First-principles data

Crystal & Symmetry & Theory & ΔH_f [eV/atom] & measured \\
\hline
LiCuO & F-43m, #216 & DFT (r2SCAN) & -0.88 & LiCuO (I4/mmm): formation enthalpy -391.9 kJ/mol (powder, 298 K, oxide melt drop solution calorimetry) \\
LaNiZn & P-62m, #189 & DFT (PBE) & -0.39 & - \\
K2PtF6 & P-3m1 & r2SCAN+rVV10 & -2.41 & formation enthalpy -2055 kJ/mol, or -2.367 eV per atom (at 298 K, by solution calorimetry) \\
CaHf2O5 & Imm2 & r2SCANh & -3.64 & - \\
KLaPdO3 & C2/m, #12 & DFT (r2SCAN) & -2.18 & - \\
Li2SnF6 & P-31m & DFT (PBE) & -2.73 & - \\
KLi2MnF6 & P-1, #2 & r2SCAN+U & -2.98 & - \\
Ni4GaSi & Pmn21 & DFT (r2SCAN) & -0.43 & - \\
Rb2TiSiO5 & Cm, #8 & DFT (r2SCAN) & -2.78 & - \\
PdCd & P4/mmm, #123 & DFT (r2SCAN) & -0.46 & - \\
Tl2PbTe2 & R-3m, #166 & r2SCAN+rVV10 & -0.34 & - \\
Cu3TaSeS3 & R3m, #160 & hybrid DFT (HSE06) & -0.74 & - \\
Zr2N2Se & P63/mmc, #194 & r2SCAN+rVV10 & -1.95 & - \\
TiCuIn & F-43m, #216 & DFT (PBE) & -0.05 & - \\
Cr2OCl2 & Fddd, #70 & r2SCAN+U & -1.55 & - \\
sodium cyanate & R3m, #160 & DFT (PBE) & -0.95 & formation enthalpy -405 kJ/mol (298.15 K, critically evaluated thermochemical data) \\